{"compound": "NiAuSn2 intermetallic", "space_group": "P-3m1", "method": "PBE", "lattice constant a [Å]": 4.171, "lattice constant c [Å]": 5.369, "density [g/cm³]": 10.12, "mean distance to the nearest neighbour [Å]": 2.667, "shortest distance between two atoms [Å]": 2.661, "measured": "a = 4.124, c = 5.292 Å (single crystal, X-ray diffraction)"}
{"compound": "SiGe", "space_group": "Cm", "system": "Al(Si) defect (site 2 of 4), substitution level 1/16", "method": "PBEsol", "lattice constant a [Å]": 13.06, "lattice constant b [Å]": 3.938, "lattice constant c [Å]": 6.822, "mean distance from the doped site to its 4 nearest neighbours [Å]": 2.454, "change in volume per atom [%]": 0.750}
{"compound": "titanium nickel silicide (Ti3NiSi4)", "space_group": "Pm", "system": "Ge(Si) defect (10-fold site), Ge doping level: 6.25%", "method": "PBEsol", "lattice constant a [Å]": 4.966, "lattice constant b [Å]": 3.931, "lattice constant c [Å]": 5.820, "mean distance from the doped site to its 10 nearest neighbours [Å]": 2.616, "change in volume per atom [%]": 0.257}
{"compound": "B20 NiSi", "system": "Sb(Si) defect, substitution level 1/16", "method": "PBEsol", "lattice constant a [Å]": 4.518, "mean distance from the doped site to its 7 nearest neighbours [Å]": 2.571, "change in volume per atom [%]": 3.419}
{"compound": "GaAlSb2", "space_group": "Cm", "method": "PBE", "lattice constant a [Å]": 7.610, "lattice constant b [Å]": 4.401, "lattice constant c [Å]": 7.608, "density [g/cm³]": 4.699, "mean distance to the nearest neighbour [Å]": 2.691, "mean distance from Sb to its 4 nearest neighbours [Å]": 2.693}
{"compound": "ZrGeO4", "space_group": "F222", "system": "F(O) defect (3-fold site), +1.5% biaxial strain in the (110) plane (indexed on the ordered cell), 1 in 20", "method": "LDA", "lattice constant a [Å]": 5.415, "lattice constant b [Å]": 5.437, "lattice constant c [Å]": 10.35, "mean distance from the doped site to its 3 nearest neighbours [Å]": 2.270, "change in volume per atom [%]": 3.236}
{"compound": "Ge3Sn", "space_group": "P3m1", "method": "PBEsol", "lattice constant a [Å]": 4.164, "lattice constant c [Å]": 13.69, "density [g/cm³]": 5.437, "mean distance to the nearest neighbour [Å]": 2.524, "mean distance from Sn to its 4 nearest neighbours [Å]": 2.602}
{"compound": "rocksalt SiC", "space_group": "Fm-3m", "system": "Al(Si) defect, Al doping level: 6.25%", "method": "r2SCAN", "lattice constant a [Å]": 4.036, "mean distance from the doped site to its 6 nearest neighbours [Å]": 2.079, "change in volume per atom [%]": 0.507}
{"compound": "NbWAl10 intermetallic", "space_group": "P312", "system": "Zr(Nb) defect, substitution level 1/4", "method": "PBE", "lattice constant a [Å]": 4.968, "lattice constant c [Å]": 9.013, "mean distance from the doped site to its 12 nearest neighbours [Å]": 2.891, "change in volume per atom [%]": 1.029}
{"compound": "MoIrCuAl6 intermetallic", "space_group": "I4mm", "method": "LDA", "lattice constant a [Å]": 3.985, "lattice constant c [Å]": 18.67, "density [g/cm³]": 5.752, "mean distance to the nearest neighbour [Å]": 2.495, "shortest distance between two atoms [Å]": 2.453}
{"compound": "Ti3Ta3C4Si2", "space_group": "P3m1", "system": "Hf(Ta) defect (site 3 of 3), substitution level 1/12", "method": "PBE", "lattice constant a [Å]": 3.131, "lattice constant c [Å]": 17.83, "mean distance from the doped site to its 6 nearest neighbours [Å]": 2.273, "change in volume per atom [%]": 0.481}
{"compound": "ScSbSe2Te", "space_group": "R3m", "method": "PBE+D3(BJ)", "lattice constant a [Å]": 3.983, "lattice constant c [Å]": 28.63, "density [g/cm³]": 5.728, "mean distance to the nearest neighbour [Å]": 2.791, "mean spacing of the layers [Å]": 9.542}
{"compound": "α-BeCl2", "space_group": "Ibam", "method": "r²SCAN+D3(BJ)", "lattice constant a [Å]": 5.144, "lattice constant b [Å]": 9.684, "lattice constant c [Å]": 5.201, "measured": "a = 5.285, b = 9.807, c = 5.227 Å (diffraction, on the paper's own axes)"}
{"compound": "SnGe3Se2Te2", "space_group": "P1", "method": "PBEsol", "lattice constant a [Å]": 4.123, "lattice constant b [Å]": 7.097, "lattice constant c [Å]": 7.306}
{"compound": "gallium phosphide (GaP)", "system": "Mg(Ga) defect, substitution level 1/16", "method": "PBE", "lattice constant a [Å]": 5.522, "mean distance from the doped site to its 4 nearest neighbours [Å]": 2.488, "change in volume per atom [%]": 0.994}
{"compound": "B2TaNbO8", "space_group": "I-4m2", "system": "Sn(Ta) defect, substitution level 1/4", "method": "PBE", "lattice constant a [Å]": 6.305, "lattice constant c [Å]": 5.532, "mean distance from the doped site to its 8 nearest neighbours [Å]": 2.147, "change in volume per atom [%]": 1.033}
{"compound": "sodalite-type MgO", "system": "Li(Mg) defect, substitution level 1/12", "method": "PBE", "lattice constant a [Å]": 5.623, "mean distance from the doped site to its 4 nearest neighbours [Å]": 2.036, "change in volume per atom [%]": -0.242}
{"compound": "silver copper iodide (AgCuI2)", "space_group": "P21/m", "method": "PBE+D3(BJ)", "lattice constant a [Å]": 6.064, "lattice constant b [Å]": 4.195, "lattice constant c [Å]": 8.693, "density [g/cm³]": 6.387, "mean distance to the nearest neighbour [Å]": 2.691, "β of the conventional cell [°]": 90.52}
{"compound": "MnFePdNi5 intermetallic", "space_group": "Amm2", "method": "PBE", "lattice constant a [Å]": 3.612, "lattice constant b [Å]": 7.242, "lattice constant c [Å]": 7.278, "density [g/cm³]": 8.909, "mean distance to the nearest neighbour [Å]": 2.500, "mean distance from Ni to its 12 nearest neighbours [Å]": 2.557}
{"compound": "manganese selenide (MnSe)", "space_group": "R-3m", "system": "Sb(Se) defect, substitution level 1/14", "method": "PBEsol", "lattice constant a [Å]": 3.766, "lattice constant c [Å]": 9.151, "mean distance from the doped site to its 6 nearest neighbours [Å]": 2.731, "change in volume per atom [%]": 0.440}
{"compound": "magnesium zinc oxide (MgZn3O4)", "space_group": "Amm2", "method": "LDA", "lattice constant a [Å]": 3.231, "lattice constant b [Å]": 7.702, "lattice constant c [Å]": 7.692, "density [g/cm³]": 4.936, "mean distance to the nearest neighbour [Å]": 1.922, "shortest distance between two atoms [Å]": 1.917}
{"compound": "HfZrS2Te2", "space_group": "Pm", "method": "PBE+D3(BJ)", "lattice constant a [Å]": 6.227, "lattice constant b [Å]": 3.742, "lattice constant c [Å]": 6.492, "density [g/cm³]": 6.464, "mean distance to the nearest neighbour [Å]": 2.647, "β of the conventional cell [°]": 90.05}
{"compound": "Mg2AlN2I", "space_group": "I-4m2", "system": "Co(Mg) defect (4-fold site), substitution level 1/10", "method": "r2SCAN", "lattice constant a [Å]": 3.894, "lattice constant c [Å]": 11.52, "mean distance from the doped site to its 4 nearest neighbours [Å]": 2.055, "change in volume per atom [%]": -0.371}
{"compound": "lithium silver selenide (LiAgSe)", "space_group": "P21", "method": "PBEsol", "lattice constant a [Å]": 4.105, "lattice constant b [Å]": 7.865, "lattice constant c [Å]": 6.751}